DFT results

r2SCAN predicts that TiGaAl in No. 141 has an average volume per atom of 15.4 Å^3/atom. HSE06 predicts that LiBi2SbO6 in No. 146 has an average volume per atom of 13.6 Å^3/atom. r2SCAN+rVV10 predicts that SnRuSe in No. 31 has an average volume per atom of 19.4 Å^3/atom. r2SCAN gives Cu3Au-type Pt3Zn an average volume per atom of 14.9 Å^3/atom. In the lab, Pt3Zn (Pm-3m) shows a volume of 14.75 Å³/atom (diffraction). r2SCAN predicts that Tl3VO4 (thallium(I) orthovanadate) in No. 44 has an average volume per atom of 19.7 Å^3/atom. HSE06 predicts that ZnGaSnP3 in No. 20 has an average volume per atom of 22.0 Å^3/atom. r2SCAN gives La2GeF2 in No. 164 an average volume per atom of 22.5 Å^3/atom. r2SCAN+rVV10 predicts that ScRu2Si2 in I4/mmm has an average volume per atom of 15.6 Å^3/atom. r2SCAN+rVV10 predicts that Li2HgOBr2 in No. 36 has an average volume per atom of 20.9 Å^3/atom. HSE06 predicts that AlCl3F6 in R-3 has an average volume per atom of 21.6 Å^3/atom. r2SCAN gives Ba2Ti2SiO8 in No. 7 an average volume per atom of 15.7 Å^3/atom. HSE06 predicts that Cu2InGaO4 in No. 166 has an average volume per atom of 12.3 Å^3/atom. r2SCAN predicts that Na3CuSn2S6 in P63 has an average volume per atom of 20.9 Å^3/atom. r2SCAN+rVV10 gives Pb2GeBr6 in P31m an average volume per atom of 31.1 Å^3/atom. PBEsol predicts that Sc2Mo2AlC2N in P63/mmc has an average volume per atom of 12.2 Å^3/atom. r2SCAN gives W4Mo in I4/m an average volume per atom of 15.8 Å^3/atom.